VCo₃Zn₂ (P4/mmm, No. 123) by HSE06 -> bulk modulus 195 GPa
Sc₂AlN₃ (I4/mmm, No. 139), +2.25% uniaxial strain along [001], other dimensions held by PBEsol (remark: without LO-TO splitting) -> top optical phonon 672 cm-1
InB₃P₂Sb₂ (C2, No. 5) by PBEsol -> bulk modulus 103 GPa
CsClF₆ (R3̄, No. 148) by SevenNet-l3i5 (machine-learned potential) (remark: without LO-TO splitting) -> top optical phonon 560 cm-1
CsNa₂BiBr₆ (R3, No. 146) by r²SCAN+D4 -> computed smallest direct gap 3.990 eV
NaLiGa₂Te₄ (I4̄, No. 82) by PBEsol -> elastic Debye temperature 140.8 K
L21 NbRu₂Al by AM05 -> volume 14.4 Å³/atom; vs measured: volume 14.43 Å³/atom (diffraction)
NaRb4NBr2 (R-3m) by TASK -> computed band gap 0.19 eV
Nd3InN (Pm-3m) by HSE06 -> computed band gap 0.00 eV
KCuO (I4/mmm, No. 139), +3% biaxial strain in the (001) plane by r²SCAN -> energy relative to the unstrained cell 8.202 meV/atom, mean in-plane stress, positive in tension 2.085 GPa
Mg2FeH6 (Fm-3m), at 10 GPa by PBEsol -> lattice constant a 6.133 Å, density 3.182 g/cm³, mean distance to the nearest neighbour 1.678 Å, shortest distance from H to its first shell of neighbours 1.538 Å, longest distance from H to its first shell of neighbours 1.538 Å, change in volume -9.305 %; vs measured: Mg2FeH6 (Fm-3m) at ambient pressure: density 2.72 g/cm³; Mg2FeH6 (cubic, Fm-3m) at ambient pressure: a = 6.447 Å (powder, diffraction)
Rh₂ZnIn (P4/mmm, No. 123) by BEEF-vdW -> lowest optical phonon at the zone centre (negative if imaginary) 121.8 cm⁻¹
RbLiCdSe₂ (I4̄m2, No. 119) by LDA -> volume 24.7 Å³/atom
Ba2SrMg (Cmmm) by HSE06 -> computed band gap 0.00 eV
TaV₂N₃ (P4/mmm, No. 123), on the lattice of TaNb2N3 by MACE-MPA-0 (machine-learned potential) (remark: without LO-TO splitting) -> top optical phonon 447 cm-1
HfTaGa (P4/nmm) by SG4 -> volume 18.2 Å³/atom
Ga (Cmcm, No. 63) by HSE06 -> density of states within about 0.2 eV of the Fermi level 0.312 states/eV per atom, mean Fermi velocity 14.82 10⁵ m/s
Cs₂LiAlCl₆ (Fm3̄m, No. 225), +2.25% biaxial strain in the (111) plane by PET-OMAD-S+D3(BJ) (machine-learned potential) -> energy relative to the unstrained cell 4.576 meV/atom, mean in-plane stress, positive in tension 1.308 GPa
Co₂PtAl₃ (P4/mmm, No. 123) by PBEsol+SOC -> density of states within about 0.2 eV of the Fermi level 0.337 states/eV per atom
SiP (C2/m), -1.5% uniaxial strain along [010] by r²SCAN+D3(BJ) -> lattice constant a 15.85 Å, lattice constant b 3.465 Å, lattice constant c 9.294 Å, density 2.416 g/cm³, mean distance to the nearest neighbour 2.256 Å, shortest distance from P to its first shell of neighbours 2.250 Å; vs measured: unstrained SiP (Cmc21): density 2.4 g/cm³ (powder)
Ti₂Ni₂GeSi (R3m, No. 160) by r²SCAN -> lowest optical phonon at the zone centre (negative if imaginary) 154.3 cm⁻¹, mean lattice thermal conductivity at 300 K 24.10 W/(m K), lattice thermal conductivity across the c axis at 300 K 25.17 W/(m K), lattice thermal conductivity along the c axis at 300 K 21.96 W/(m K), mean lattice thermal conductivity at 300 K with a single isotope of each element 26.71 W/(m K)
Sc3Ni6Zn2In (Immm) by PBEsol+DMFT -> largest lasting moment of a d shell in the paramagnet 0.091 μB, largest instantaneous moment of a d shell 0.980 μB, mass enhancement of the quasiparticles 1.249
CdZnS2 (R3m) by PBEsol (remark: doubtful) -> mean electronic relative permittivity 6.310, long-wavelength refractive index (mean over directions) 2.512
YScGe2O7 (C2), -2.4% biaxial strain in the (001) plane by DD-RSH-CAM -> computed smallest direct gap 8.011 eV
SrPtZn (P4/nmm) by PBEsol -> density of states within about 0.2 eV of the Fermi level 0.346 states/eV per atom, Drude plasma energy (mean over directions) 3.292 eV, Drude plasma energy (in the basal plane) 3.789 eV, Drude plasma energy (along c) 1.950 eV, resistivity times mean free path, ρλ (mean over directions) 29.41 10⁻¹⁶ Ω m², resistivity times mean free path, ρλ (in the basal plane) 22.95 10⁻¹⁶ Ω m²
AlVO4 (P2/c) by r²SCAN -> energy of formation -2.80 eV/atom
BaW₂Se₆ (C2/m, No. 12) by HSE06 -> density 6.316 g/cm³, mean distance to the nearest neighbour 2.538 Å, lattice constant a 6.199 Å, lattice constant b 11.11 Å, lattice constant c 7.635 Å, β of the conventional cell 101.8 °
Be₅Cu (F4̄3m, No. 216) by OFR2 -> density of states within about 0.2 eV of the Fermi level 0.157 states/eV per atom
SrLaAgIn (F4̄3m, No. 216) by HSE06 -> bulk modulus 40 GPa
Zr₂NiAl₈ (P4/mmm, No. 123) by r²SCAN -> energy of formation -0.52 eV/atom
YSc3In2N6 (P3m1), +3% biaxial strain in the (10-10) plane by PBEsol -> energy relative to the unstrained cell 25.89 meV/atom, mean in-plane stress, positive in tension 10.78 GPa
D03 Fe₃Ge by r²SCAN -> density of states within about 0.2 eV of the Fermi level 0.785 states/eV per atom, mean Fermi velocity 3.581 10⁵ m/s, spin polarisation near the Fermi level -51.27 %, largest spin moment on one atom 2.705 μB; vs measured: Fe3Ge (Pm-3m): ordered moment 2.2 μB (for Fe, by magnetisation measurements)